First-principles data

r2SCAN gives LiPoO₂Br (P2₁/m, monoclinic) a volume of 18.7 Å³/atom.
vdW-DF3-opt2 gives B1 indium(III) nitride a volume of 12.8 Å³/atom. Experimentally, InN (P63mc) has a volume of 15.39 Å³/atom (diffraction).
BKS (force field) predicts that rutile-type silicon dioxide has a volume of 7.6 Å³/atom. As measured, it has a volume of 7.76 Å³/atom (diffraction).
OFR2 predicts that V₆CrFe (P4/mmm, tetragonal) has a volume of 12.3 Å³/atom.
r2SCAN gives Au₂Ga₅ (C2/c, monoclinic) a volume of 17.8 Å³/atom.
rev-vdW-DF2 predicts that WMoS₃Te (Pm, monoclinic) has a volume of 20.0 Å³/atom.
r2SCAN gives TiRh₃ (P6₃/mmc, hexagonal) a volume of 14.0 Å³/atom. Experiment gives TiRh3 (Pm-3m) a volume of 13.96 Å³/atom (diffraction).
r2SCAN gives K₂B₄BiPO₁₂ (P1̄, triclinic) a volume of 11.9 Å³/atom.
r2SCAN gives CaMgB₈ (Pmn2₁, orthorhombic) a volume of 9.4 Å³/atom.
HISS gives HfSnO4 (Cmmm) a volume of 12.1 Å³/atom.
MACE-MPA-0 (machine-learned potential) predicts that orthorhombic nickel germanide has a volume of 13.7 Å³/atom. In the lab, NiGe (Pnma) shows a volume of 13.40 Å³/atom (diffraction).
HSE06 gives BaSrAg2Au2Sn2Se8 (P2) a volume of 29.0 Å³/atom.
PBEsol gives Ba₃Mg₃In₂Ge (P6̄2m, hexagonal) a volume of 31.4 Å³/atom.
r2SCAN gives K₂HfH₆ (P6̄2m, hexagonal) a volume of 12.5 Å³/atom.
r2SCAN predicts that Si3CGe2 (P3m1) has a volume of 17.5 Å³/atom.
rVV10 predicts that InAlTe₃ (Cmc2₁, orthorhombic) has a volume of 33.6 Å³/atom.
SCAN+rVV10 predicts that Zr₂SiGeO₈ (I4̄m2, tetragonal) has a volume of 11.3 Å³/atom.
r2SCAN predicts that Sc₂CoSi₂ (C2/m, monoclinic) has a volume of 16.0 Å³/atom.
PBEsol predicts that Ti₂TaMoPt₄Al₈ (Fmm2, orthorhombic) has a volume of 15.4 Å³/atom.
r2SCAN predicts that CaZnGe (P6̄2m, hexagonal) has a volume of 20.3 Å³/atom.
r2SCAN gives Mn₂Fe₂Ni (Cm, monoclinic) a volume of 10.2 Å³/atom.
MACE-MPA-0 (machine-learned potential) predicts that NiCu₅ (C2/m, monoclinic) has a volume of 11.8 Å³/atom.
PBEsol gives LaGaAl₃ (I4mm, tetragonal) a volume of 20.3 Å³/atom.
HSE06 predicts that Ti₃Ru₄Al (Fmmm, orthorhombic) has a volume of 13.9 Å³/atom.
PBEsol+D3 gives MgZn₃Se₂TeS (Cm, monoclinic) a volume of 23.7 Å³/atom.
PET-OMat-S (machine-learned potential) predicts that epsilon-dititanium nitride (P4₂/mnm, tetragonal) has a volume of 12.4 Å³/atom. In experiments on Ti2N (P42/mnm), the volume is 12.37 Å³/atom (diffraction).
PBEsol gives Cs₄SnPb₃Br₁₂ (I4/m, tetragonal) a volume of 38.9 Å³/atom.
PBEsol predicts that Li2CdLa3Pd3 (Amm2) has a volume of 22.1 Å³/atom.
r2SCAN predicts that Ta₂Ti₃WRu₆ (Immm, orthorhombic) has a volume of 15.0 Å³/atom.
r2SCAN gives ZrNi₈ (I4/mmm, tetragonal) a volume of 11.6 Å³/atom.
PBEsol predicts that Mg₅Bi (R32, rhombohedral) has a volume of 23.7 Å³/atom.
PET-OMat-S (machine-learned potential) predicts that CuHg₂GaSe₄ (Fmm2, orthorhombic) has a volume of 26.4 Å³/atom.